HSE06 predicts that TiWMoCo (No. 44) (+0.5% [010] uniaxial strain) has a computed E_gap of 0.0 eV. PBEsol predicts that Ta5AgIn4 (P4/mmm) (at 4 GPa) has a DOS near E_F (about ±0.2 eV) of 0.557 states/eV per atom. HSE06 gives Cd5Zn3S7Te (Cm) a computed E_gap of 2.0 eV. r²SCAN+rVV10 predicts that Hf2S2SeTe (Cm) (Cm order with 50% unlike pairs) has a cell volume per atom of 26 Å³ per atom. PBEsol predicts that Co₃Pt₄Cu₅ (No. 156) has a DOS near E_F (about ±0.4 eV) of 0.751 states/eV per atom, a spin polarisation near the Fermi level of -33.05 % and a highest spin moment of any atom of 1.836 μ_B. r2SCAN gives corundum-type V2O3 (R-3c) (at 9 GPa) a computed E_gap of 0.0 eV. Experimentally, V2O3 (monoclinic, antiferromagnetic insulator, C2/c) at ambient pressure has a band gap of 0.75 eV (single crystal, optical conductivity). r2SCAN predicts that Sc₂GeO₅ (No. 15) (-2% [010] uniaxial strain) has an a-axis lattice constant of 10.99 angstrom, a length of lattice vector b of 10.28 angstrom, a length of lattice vector c of 10.71 angstrom, a mass per unit volume of 3.999 g/cm^3, a mean NN distance of 1.863 angstrom and a shortest bond length from Sc to its first coordination sphere of 2.027 angstrom. HSE12 predicts that Bi₇SbS₁₂ (No. 6) has a computed E_gap of 2.2 eV. MACE-MPA-0 (machine-learned potential) gives Ti2VSn (Cmcm) a bulk modulus K of 114 GPa. r²SCAN0 gives WO₃ (tungsten trioxide) (No. 221) ([110]–[001] shear strain: +1.5%) a computed direct band gap of 3.767 eV. In the lab, unstrained WO3 (P21/c) shows a smallest direct gap of 3.5 eV (direct optical gap, photoelectrochemical). PET-OMat-S (machine-learned potential) gives Pt4PdNi7 (P-1) a formation energy of 0.0 eV per atom. PBEsol gives MoAgPt (Cmmm) a bulk modulus K of 215 GPa.